First-principles data

MACE-MPA-0 (machine-learned potential) run on Li2Cr2CS (P4mm) finished: average volume per atom = 12.9 A^3/atom
PET-OMAD-S (machine-learned potential) run on ordered Sn0.25Ge0.75 (R3m) finished: average volume per atom = 25.7 A^3/atom
DFT (PBE) run on ThCr2Si2-type PrCo2Si2, -1.6% biaxial strain parallel to (001) (remark: doubtful: the cells may be in different spin or electronic states, so their differences needn't come from the stated change) finished: average volume per atom = 15.0 A^3/atom
optB88-vdW run on YScIn2N4 (Pmm2), [100] axis strained uniaxially by +0.8% finished: average volume per atom = 13.3 A^3/atom
optB88-vdW run on Cu2O (Pn-3m), +1.2% biaxial strain in the (111) plane finished: average volume per atom = 13.3 A^3/atom; vs measured: unstrained Cu2O (Pn-3m): volume 12.96 Å³/atom (diffraction)
r2SCAN meta-GGA run on Pb5C3Ge2 (Imm2) finished: average volume per atom = 23.7 A^3/atom
MACE-MPA-0 (machine-learned potential) run on zinc metasilicate ilmenite, [1-100] axis strained uniaxially by +1.5% finished: average volume per atom = 9.4 A^3/atom; vs measured: unstrained ZnSiO3 (C2/c): volume 11.05 Å³/atom (diffraction)
DFT (PBE) run on YLuO3 (P6_3/mmc) finished: average volume per atom = 14.8 A^3/atom
MACE-MPA-0 (machine-learned potential) run on K2Zn3N2Te (P6/mmm) finished: average volume per atom = 26.3 A^3/atom
SevenNet-l3i5 (machine-learned potential) run on Ti4CAs (I-4m2) finished: average volume per atom = 15.8 A^3/atom
DFT (PBE) run on MnPtSb (F-43m) finished: average volume per atom = 20.6 A^3/atom; vs measured: volume 19.81 Å³/atom (diffraction)
DFT (PBEsol) run on MgBiVO5 (P2_1/c), +2.4% biaxial strain parallel to (001) finished: average volume per atom = 14.3 A^3/atom